First-principles data

Compound  Space group  Case  Functional  Remark  Result  measured
AcTiO3  I4/mcm  no spin  r²SCAN  -  volume 12.8 Å³ per atom  -
BiMg3Rh3  R-3m  -  r²SCAN  -  density 7.93 g/cm³; energy above competing phases 43 meV/atom; cohesive energy 3.81 eV/atom; states at Fermi level 0.51 per eV per atom  -
Cd10Ga3O16  R-3m  -  r²SCAN  -  shear modulus 42 GPa; Young's modulus 114 GPa  -
LaSn  Pnma  elements: metals  r²SCAN  -  energy of the cheapest swap of two unlike atoms 3.39 eV  -
NiRh3  Cmcm  -  r²SCAN  -  density 11.57 g/cm³; energy above competing phases 34 meV/atom; cohesive energy 5.21 eV/atom; states at Fermi level 1.04 per eV per atom  -
Cu2In2Sn  I4/mmm  -  r²SCAN  -  calculated band gap 0.00 eV  -
InN3Si2  Cmc2_1  -  r²SCAN  -  density 5.14 g/cm³; energy above competing phases 339 meV/atom; cohesive energy 5.02 eV/atom  -
Sb2Ta3W2(001) surface  I4/mmm  -  r²SCAN  on (001), next to Sb  barrier to splitting gaseous H2O in r2SCAN 1.71 eV; barrier to splitting adsorbed H2O in r2SCAN 1.84 eV; transition-state energy for splitting H2O in r2SCAN 1.71 eV; energy of H2O's fragments side by side in r2SCAN 1.24 eV  -
Ni2Zn3Si  Fd-3m  -  r²SCAN  -  energy of formation -0.33 eV per atom  -
ScZr4Ir2Cu3Sn5  C2  neutral Cu vacancy  r²SCAN  -  change of the net moment by a vacancy 0.00 μB  -
CrF24V5  P2  -  r²SCAN+rVV10  -  energy of formation -3.08 eV per atom  -
La3LiO12Sb2SrZn  R3  -  r²SCAN  -  volume 12.7 Å³ per atom  -
HfScSn  P4/nmm  -  r²SCAN  -  bulk modulus 88 GPa  -
Al2Ca2CuSi3  P3m1  -  r²SCAN  -  density 2.82 g/cm³; energy above competing phases 80 meV/atom; cohesive energy 4.03 eV/atom; states at Fermi level 0.32 per eV per atom  -
Y2ScTiGe2  Cmcm  -  r²SCAN  -  volume 22.2 Å³ per atom  -
ordered Mg0.5Hg0.5S  P-4m2  -  r²SCAN+rVV10  -  density 5.63 g/cm³; energy above competing phases 240 meV/atom; cohesive energy 2.91 eV/atom  -
alumotantite (AlO4Ta)  -  -  r²SCAN  -  energy of formation -3.22 eV per atom  -
As4Li3O12  C2/m  -  r²SCAN  -  bulk modulus 86 GPa  -
GeK4Pd2S24Si9  P4/n  -  r²SCAN  -  energy of formation -0.88 eV per atom  -
Ac4Cu2Te3(112) surface  C2/m  -  r²SCAN  -  work function 2.85 eV  -
Ba4Cu5O14Pm2Ta(100) surface  P4/mbm  -  r²SCAN  -  surface energy 1.19 J/m²  -
SrMgCdP2  P21/c  -  GGA-PBEsol  -  net moment 0.00 μB per atom  -
Cd2HgTe3  Cc  -  r²SCAN+rVV10  -  net moment 0.00 μB per atom  -
AlLa2O6Sc  P2_1/c  -  r²SCAN  -  density 6.13 g/cm³; energy above competing phases 17 meV/atom; cohesive energy 6.95 eV/atom  -
C5MoScW2Zr  Pmn2_1  -  r²SCAN  -  density 9.91 g/cm³; energy above competing phases 20 meV/atom; cohesive energy 7.37 eV/atom; states at Fermi level 0.36 per eV per atom  -
AlCa4Si3  Imm2  -  r²SCAN  -  energy of formation -0.54 eV per atom  -
Cd7Hg8O16Pd  P-1  -  HSE  -  density 8.69 g/cm³; energy above competing phases 33 meV/atom  -
NbO2  P21/c  -  r²SCAN  -  bulk modulus 225 GPa  NbO2 (distorted rutile (alpha), I41/a): bulk modulus = 236 GPa (single crystal, ultrasonic measurements)
Bi3C7Cs  P-6  -  r²SCAN+rVV10  -  net moment 0.00 μB per atom  -
MoNi2P4W  Pmmn  -  r²SCAN  -  volume 13.4 Å³ per atom  -
Li24CuZn7P4  P3m1  -  GGA-PBEsol  -  density 2.76 g/cm³; energy above competing phases 16 meV/atom; states at Fermi level 0.15 per eV per atom  -
ReW3Zr2(21-30) surface  P6_3/mmc  -  r²SCAN  -  surface energy 3.13 J/m²  -